Calculated properties

(CH6N3)(BF4) (R3m) by r2SCAN+rVV10 => mean phonon frequency ⟨ω⟩ for C atoms 1014 cm⁻¹, mean phonon frequency ⟨ω⟩ for H atoms 1717 cm⁻¹, mean phonon frequency ⟨ω⟩ for B atoms 903 cm⁻¹, mean phonon frequency ⟨ω⟩ for N atoms 656 cm⁻¹, mean phonon frequency ⟨ω⟩ for F atoms 345 cm⁻¹
zinc-blende beryllium polonide by r²SCAN => mean phonon frequency ⟨ω⟩ for Be atoms 409 cm⁻¹, mean phonon frequency ⟨ω⟩ for Po atoms 85 cm⁻¹
HgVO3 (P-1) by r2SCAN+rVV10 => mean phonon frequency ⟨ω⟩ for Hg atoms 81 cm⁻¹, mean phonon frequency ⟨ω⟩ for V atoms 379 cm⁻¹, mean phonon frequency ⟨ω⟩ for O atoms 430 cm⁻¹
Sr2ZnAs2 (Ibam) by r2SCAN+rVV10 => mean phonon frequency ⟨ω⟩ for Sr atoms 109 cm⁻¹, mean phonon frequency ⟨ω⟩ for Zn atoms 145 cm⁻¹, mean phonon frequency ⟨ω⟩ for As atoms 136 cm⁻¹
Sc2TeO6 (P321) by r²SCAN => mean phonon frequency ⟨ω⟩ for Sc atoms 273 cm⁻¹, mean phonon frequency ⟨ω⟩ for Te atoms 261 cm⁻¹, mean phonon frequency ⟨ω⟩ for O atoms 461 cm⁻¹
β-caesium sulphate by r²SCAN => mean phonon frequency ⟨ω⟩ for Cs atoms 63 cm⁻¹, mean phonon frequency ⟨ω⟩ for S atoms 665 cm⁻¹, mean phonon frequency ⟨ω⟩ for O atoms 467 cm⁻¹
LaGaSe2 (Pm) by r2SCAN+rVV10 => mean phonon frequency ⟨ω⟩ for La atoms 116 cm⁻¹, mean phonon frequency ⟨ω⟩ for Ga atoms 133 cm⁻¹, mean phonon frequency ⟨ω⟩ for Se atoms 136 cm⁻¹
Sr2Al2GeO7 (P21) by r²SCAN => mean phonon frequency ⟨ω⟩ for Sr atoms 136 cm⁻¹, mean phonon frequency ⟨ω⟩ for Al atoms 480 cm⁻¹, mean phonon frequency ⟨ω⟩ for Ge atoms 302 cm⁻¹, mean phonon frequency ⟨ω⟩ for O atoms 462 cm⁻¹
CeNF (P4/nmm) by r²SCAN => mean phonon frequency ⟨ω⟩ for Ce atoms 158 cm⁻¹, mean phonon frequency ⟨ω⟩ for N atoms 439 cm⁻¹, mean phonon frequency ⟨ω⟩ for F atoms 233 cm⁻¹
Zr2Pd2InSb (I-42d) by r²SCAN => mean phonon frequency ⟨ω⟩ for Zr atoms 165 cm⁻¹, mean phonon frequency ⟨ω⟩ for Pd atoms 148 cm⁻¹, mean phonon frequency ⟨ω⟩ for In atoms 135 cm⁻¹, mean phonon frequency ⟨ω⟩ for Sb atoms 138 cm⁻¹
beta-MnS (F-43m) by r²SCAN => mean phonon frequency ⟨ω⟩ for Mn atoms 161 cm⁻¹, mean phonon frequency ⟨ω⟩ for S atoms 247 cm⁻¹
BeCN2 (I-42d) by r²SCAN => mean phonon frequency ⟨ω⟩ for Be atoms 579 cm⁻¹, mean phonon frequency ⟨ω⟩ for C atoms 902 cm⁻¹, mean phonon frequency ⟨ω⟩ for N atoms 653 cm⁻¹
Cd2(SeO3)F2 (Pnma) by r²SCAN => mean phonon frequency ⟨ω⟩ for Cd atoms 130 cm⁻¹, mean phonon frequency ⟨ω⟩ for Se atoms 257 cm⁻¹, mean phonon frequency ⟨ω⟩ for O atoms 420 cm⁻¹, mean phonon frequency ⟨ω⟩ for F atoms 254 cm⁻¹
Be2TeSe (I-42d) by r²SCAN => mean phonon frequency ⟨ω⟩ for Be atoms 454 cm⁻¹, mean phonon frequency ⟨ω⟩ for Te atoms 126 cm⁻¹, mean phonon frequency ⟨ω⟩ for Se atoms 164 cm⁻¹
LiHC2O2 (P-1) by r²SCAN => mean phonon frequency ⟨ω⟩ for Li atoms 396 cm⁻¹, mean phonon frequency ⟨ω⟩ for H atoms 1634 cm⁻¹, mean phonon frequency ⟨ω⟩ for C atoms 903 cm⁻¹, mean phonon frequency ⟨ω⟩ for O atoms 497 cm⁻¹
ZnSnGe2O6 (C2/c) by r²SCAN => mean phonon frequency ⟨ω⟩ for Zn atoms 178 cm⁻¹, mean phonon frequency ⟨ω⟩ for Sn atoms 128 cm⁻¹, mean phonon frequency ⟨ω⟩ for Ge atoms 298 cm⁻¹, mean phonon frequency ⟨ω⟩ for O atoms 443 cm⁻¹
Ca8N4S (F-43m) by r²SCAN => mean phonon frequency ⟨ω⟩ for Ca atoms 200 cm⁻¹, mean phonon frequency ⟨ω⟩ for N atoms 346 cm⁻¹, mean phonon frequency ⟨ω⟩ for S atoms 211 cm⁻¹
Ca2RuO4 (P21/c) by r²SCAN => average phonon frequency ⟨ω⟩ 318 cm⁻¹, TD derived from the average phonon frequency 609 K, width of the widest forbidden frequency range between phonon bands 0 cm⁻¹, phonon zero-point energy EZP 59.1 meV atom⁻¹, cV(298 K) 0.575 J/g·K; vs expt.: Ca2RuO4 (orthorhombic S-Pbca layered perovskite): Debye temperature = 400 K (single crystal, calorimetric, relaxation calorimetry)
ReTe2Cl12 (P-1) by r2SCAN+rVV10 => mean phonon frequency ⟨ω⟩ for Re atoms 134 cm⁻¹, mean phonon frequency ⟨ω⟩ for Te atoms 133 cm⁻¹, mean phonon frequency ⟨ω⟩ for Cl atoms 176 cm⁻¹
yttrium sesquisulfide (Y2S3) (Pnma) by r²SCAN => mean phonon frequency ⟨ω⟩ for Y atoms 147 cm⁻¹, mean phonon frequency ⟨ω⟩ for S atoms 236 cm⁻¹
PbThI6 (P-31c) by r2SCAN+rVV10 => mean phonon frequency ⟨ω⟩ for Pb atoms 57 cm⁻¹, mean phonon frequency ⟨ω⟩ for Th atoms 92 cm⁻¹, mean phonon frequency ⟨ω⟩ for I atoms 68 cm⁻¹
Li5NBr2 (Immm) by r²SCAN => mean phonon frequency ⟨ω⟩ for Li atoms 345 cm⁻¹, mean phonon frequency ⟨ω⟩ for N atoms 434 cm⁻¹, mean phonon frequency ⟨ω⟩ for Br atoms 86 cm⁻¹
Co2AlSi2 (P-3m1) by r²SCAN => mean phonon frequency ⟨ω⟩ for Co atoms 240 cm⁻¹, mean phonon frequency ⟨ω⟩ for Al atoms 328 cm⁻¹, mean phonon frequency ⟨ω⟩ for Si atoms 309 cm⁻¹
Ag2CrF5 (Immm) by r2SCAN+U => average phonon frequency ⟨ω⟩ 241 cm⁻¹, TD derived from the average phonon frequency 462 K, width of the widest forbidden frequency range between phonon bands 0 cm⁻¹, phonon zero-point energy EZP 44.8 meV atom⁻¹, cV(298 K) 0.477 J/g·K
Sc2GaVO6 (R3) by r2SCAN+U => mean phonon frequency ⟨ω⟩ for Sc atoms 279 cm⁻¹, mean phonon frequency ⟨ω⟩ for Ga atoms 219 cm⁻¹, mean phonon frequency ⟨ω⟩ for V atoms 296 cm⁻¹, mean phonon frequency ⟨ω⟩ for O atoms 433 cm⁻¹
FeAu3O6 (C2/m) by r2SCAN+U => mean phonon frequency ⟨ω⟩ for Fe atoms 239 cm⁻¹, mean phonon frequency ⟨ω⟩ for Au atoms 158 cm⁻¹, mean phonon frequency ⟨ω⟩ for O atoms 477 cm⁻¹
NaTlF4 (P3121) by r²SCAN => mean phonon frequency ⟨ω⟩ for Na atoms 173 cm⁻¹, mean phonon frequency ⟨ω⟩ for Tl atoms 116 cm⁻¹, mean phonon frequency ⟨ω⟩ for F atoms 266 cm⁻¹
Cu2MnSnTe2Se2 (C2) by r2SCAN+rVV10 => mean phonon frequency ⟨ω⟩ for Cu atoms 121 cm⁻¹, mean phonon frequency ⟨ω⟩ for Mn atoms 157 cm⁻¹, mean phonon frequency ⟨ω⟩ for Sn atoms 131 cm⁻¹, mean phonon frequency ⟨ω⟩ for Te atoms 113 cm⁻¹, mean phonon frequency ⟨ω⟩ for Se atoms 149 cm⁻¹
cesium europium tribromide (CsEuBr3) (Pnma) by r2SCAN+rVV10 => mean phonon frequency ⟨ω⟩ for Cs atoms 48 cm⁻¹, mean phonon frequency ⟨ω⟩ for Eu atoms 89 cm⁻¹, mean phonon frequency ⟨ω⟩ for Br atoms 81 cm⁻¹
LiSr2ReN4 (P21/m) by r²SCAN => mean phonon frequency ⟨ω⟩ for Li atoms 392 cm⁻¹, mean phonon frequency ⟨ω⟩ for Sr atoms 135 cm⁻¹, mean phonon frequency ⟨ω⟩ for Re atoms 209 cm⁻¹, mean phonon frequency ⟨ω⟩ for N atoms 491 cm⁻¹
calcium indium sulfide (CaIn2S4) (Cccm) by r²SCAN => mean phonon frequency ⟨ω⟩ for Ca atoms 129 cm⁻¹, mean phonon frequency ⟨ω⟩ for In atoms 124 cm⁻¹, mean phonon frequency ⟨ω⟩ for S atoms 230 cm⁻¹
silver vanadium trioxide (AgVO3) (P21/m) by r²SCAN => mean phonon frequency ⟨ω⟩ for Ag atoms 87 cm⁻¹, mean phonon frequency ⟨ω⟩ for V atoms 382 cm⁻¹, mean phonon frequency ⟨ω⟩ for O atoms 416 cm⁻¹